TaCu3 (Fm-3m) was studied in PBEsol+SOC, where its V/N equals 12.9 Å^3/atom.

ZrMoSi2C4 (P3m1) was studied in r2SCAN meta-GGA, where its V/N equals 12.5 Å^3/atom.

Ba4NiAgO8 (Cmmm) (-2% [100] uniaxial strain) was studied in r2SCAN meta-GGA, where its V/N equals 15.2 Å^3/atom.

Within r2SCAN meta-GGA, Ba2MgN6Ge6O6 (R-3) is found to have a V/N of 14.7 Å^3/atom.

Cu3AgGa2Al2Te8 (C2) (+0.8% equibiaxial strain in (001)) was studied in DFT (PBEsol), where its V/N equals 27.8 Å^3/atom.

CrV2ZnN (P4/mmm) was studied in DFT (PBEsol), where its V/N equals 11.4 Å^3/atom.

Within PET-MAD-S 1.6 (machine-learned potential), Ba6MgPbO2 (Fm-3m) (-1% equibiaxial strain in (001)) is found to have a V/N of 33.0 Å^3/atom.

ZnO (P3m1) (-1.2% [11-20] uniaxial strain) was studied in rigid-ion Morse (force field), where its V/N equals 11.6 Å^3/atom. Measurements on unstrained ZnO (P63mc) find a volume of 11.80 Å³/atom (diffraction).

Within r2SCAN meta-GGA, NiPdHg2 (P4/mmm) is found to have a V/N of 16.6 Å^3/atom.

Within N12, KTlCl2 (R-3m) is found to have a V/N of 32.4 Å^3/atom.

Within DFT-LDA, ZrO2 (P42/nmc) is found to have a V/N of 10.8 Å^3/atom. Experiment gives it a volume of 11.16 Å³/atom (diffraction).

Within DFT (PBEsol), Zr4InGa (C2/m) is found to have a V/N of 20.7 Å^3/atom.

Within r²SCAN+D3(BJ), InGa4AlN6 (P3) is found to have a V/N of 11.9 Å^3/atom.

Zr6Al2BC (R-3m) was studied in r2SCAN meta-GGA, where its V/N equals 19.0 Å^3/atom.

Within PET-OMat-S (machine-learned potential), Cu2HgSnSSe3 (Amm2) is found to have a V/N of 24.8 Å^3/atom.

Within HSE06 hybrid DFT, Ta4C3P (R-3m) is found to have a V/N of 12.2 Å^3/atom.